Q: What does DFT-PBE give for BeTiC (space group P4/nmm, no. 129)?
A: The calculated band gap is 0.00 eV.

Q: What does r2SCAN+U give for calcium ferrate(IV) (space group P-1, no. 2)?
A: The D<sub>calc</sub> is 4.00 g/cm³ and the energy above the lowest-energy combination of other phases is 95 meV/atom.

Q: What does DFT-PBE give for Pt<sub>5</sub>CoGe (space group P4/mmm, no. 123)?
A: The magnetization M is 0.00 μB/atom.

Q: What does DFT-PBE give for AlRuMn (space group P3m1, no. 156)?
A: The volume is 13.3 A^3/atom.

Task: estimate the r2SCAN+rVV10 result for Hg<sub>3</sub>Ag<sub>2</sub>S<sub>4</sub> (space group P-1, no. 2).
Answer: formation enthalpy -0.17 eV per atom

Q: What does DFT-r2SCAN give for B2 IrY?
A: The volume is 19.9 A^3/atom.
Experimentally, it has a volume of 19.65 Å³/atom (diffraction).

Q: What does DFT-r2SCAN give for Mo2As3 (space group C2/m)?
A: The magnetization M is 0.00 μB/atom.

Q: What does r2SCAN+U give for CrMnKF<sub>6</sub> (space group F-43m, no. 216)?
A: The volume is 14.4 A^3/atom.

Task: estimate the r2SCAN+rVV10 result for BaAl2TiO6 (space group C2/m).
Answer: K<sub>0</sub> 119 GPa

Task: estimate the DFT-r2SCAN result for Hf3Ta2Ga4 (space group P63/mcm).
Answer: magnetization M 0.00 μB/atom

Task: estimate the DFT-r2SCAN result for Ga<sub>2</sub>Zn<sub>3</sub>Te<sub>2</sub>O<sub>12</sub> (space group C2, no. 5).
Answer: formation enthalpy -1.52 eV per atom

Q: What does DFT-r2SCAN give for lithium nitridoferrate(III) (space group P2<sub>1</sub>/m, no. 11)?
A: The D<sub>calc</sub> is 3.13 g/cm³ and the cohesive energy of the solid is 3.66 eV per atom.

Q: What does r2SCAN+rVV10 with independent particles and G0W0's gap give for Cs2SiH2Br4 (space group I4/mmm) (gap: G0W0, wavelength: 589, thickness: 500)?
A: The polarization anisotropy of the absorption onset is 0.12 eV, the absorption coefficient at 589 nm is 0.00 per μm, the ε<sub>∞</sub> (IPA) is 2.65 and the Abbe number is 54.0.

Task: estimate the r2SCAN+rVV10 result for CuNaRb<sub>2</sub>Cl<sub>6</sub> (space group P-3m1, no. 164).
Answer: calculated band gap 0.74 eV

Q: What does HSEsol give for Zr<sub>3</sub>Te<sub>2</sub>S<sub>2</sub>Cl<sub>4</sub> (space group P2, no. 3)?
A: The calculated smallest direct band-gap energy E<sub>g</sub>,dir is 0.74 eV, the D<sub>calc</sub> is 3.92 g/cm³ and the energy above the lowest-energy combination of other phases is 44 meV/atom.

Q: What does r2SCAN+D4 give for P<sub>4</sub>O<sub>2</sub>S<sub>6</sub> (space group C2/c, no. 15)?
A: The formation enthalpy is -0.58 eV per atom.